Measurements on GeO2 (rutile, P42/mnm) find a density of 6.28 g/cm³ (298 K). According to DFT (PBEsol), GeO2 in C2221 has a density of 3.543 g cm⁻³, an a-axis lattice constant of 5.011 Å and a cell parameter along the c axis of 8.647 Å.
When SnSe (Pnma) is measured, the density is 6.179 g/cm³ (orthorhombic, 300 K) and a = 11.502, b = 4.153, c = 4.443 Å (alpha-SnSe, GeS type, orthorhombic Pnma, Pnma setting, powder x-ray diffraction, on the paper's own axes). According to rev-vdW-DF2, α-SnSe in Pnma has a density of 6.027 g cm⁻³, a mean nearest-neighbor separation of 2.779 Å, an a-axis lattice constant of 11.66 Å, a lattice constant b of 4.202 Å, a cell parameter along the c axis of 4.447 Å and an average distance from the Sn site to its 3 nearest neighbors of 2.814 Å.
In experiments on PbSnO3 (phase not stated), the density is 8.1 g/cm³. At the DFT (PBEsol) level, cubic perovskite PbSnO3 shows a density of 9.233 g cm⁻³, a mean nearest-neighbor separation of 2.202 Å, an a-axis lattice constant of 4.067 Å and an average distance from the Sn site to its 6 nearest neighbors of 2.033 Å.
According to DFT (PBEsol), WCoGe2Si2 in P4/mmm has a density of 9.188 g cm⁻³, a mean nearest-neighbor separation of 2.506 Å, an a-axis lattice constant of 3.233 Å, a cell parameter along the c axis of 7.682 Å and an average distance from the Co site to its 10 nearest neighbors of 2.572 Å.
At the r2SCAN+rVV10 level, MgCdZn2O4 in P4mm shows a density of 5.558 g cm⁻³, a mean nearest-neighbor separation of 2.026 Å, an a-axis lattice constant of 3.934 Å, a cell parameter along the c axis of 6.400 Å and an average distance from the Zn site to its 4 nearest neighbors of 2.032 Å.
At the DFT (PBEsol) level, PrLiOS in P4/nmm shows a density of 5.072 g cm⁻³, a mean nearest-neighbor separation of 2.352 Å, an a-axis lattice constant of 3.869 Å, a cell parameter along the c axis of 8.569 Å and an average distance from the Pr site to its 4 nearest neighbors of 2.287 Å.
According to DFT (PBE), InAlP2 in R-3m has a density of 4.515 g cm⁻³, a mean nearest-neighbor separation of 2.606 Å, an a-axis lattice constant of 3.755 Å, a cell parameter along the c axis of 18.41 Å and an average distance from the P site to its 6 nearest neighbors of 2.660 Å.
At the DFT (PBEsol) level, Hf2Ti3TaN6 in Cm shows a density of 10.33 g cm⁻³, a mean nearest-neighbor separation of 2.132 Å, an a-axis lattice constant of 13.42 Å, a lattice constant b of 3.071 Å, a cell parameter along the c axis of 6.142 Å and an angle between the a and c axes of the conventional cell of 103.5 °.
According to r2SCAN meta-GGA, PbSnF2Br2 in P4mm has a density of 6.543 g cm⁻³, a mean nearest-neighbor separation of 2.724 Å, an a-axis lattice constant of 4.121 Å, a cell parameter along the c axis of 7.826 Å and an average distance from the Br site to its 13 nearest neighbors of 3.469 Å.
In the lab, Ti (Im-3m) shows a density of 4.35 g/cm³ (β, bcc, high-temperature phase) and a = 3.32 Å (β, bcc, above 880 C). At the DFT (PBEsol) level, Ti in Im-3m shows a density of 4.831 g cm⁻³, a mean nearest-neighbor separation of 2.775 Å, an a-axis lattice constant of 3.205 Å and an average distance from the Ti site to its 8 nearest neighbors of 2.775 Å.
At the DFT (PBEsol) level, Nb3Co3Cu2Al4 in C222 shows a density of 6.873 g cm⁻³, a mean nearest-neighbor separation of 2.551 Å, an a-axis lattice constant of 5.163 Å, a lattice constant b of 8.257 Å, a cell parameter along the c axis of 7.827 Å and an average distance from the Nb site to its 12 nearest neighbors of 2.707 Å.
According to DFT (PBEsol), CdVAsO6 in P-1 has a density of 5.307 g cm⁻³, a mean nearest-neighbor separation of 1.804 Å, an a-axis lattice constant of 4.957 Å, a lattice constant b of 6.718 Å, a cell parameter along the c axis of 7.139 Å and an average distance from the As site to its 6 nearest neighbors of 1.873 Å.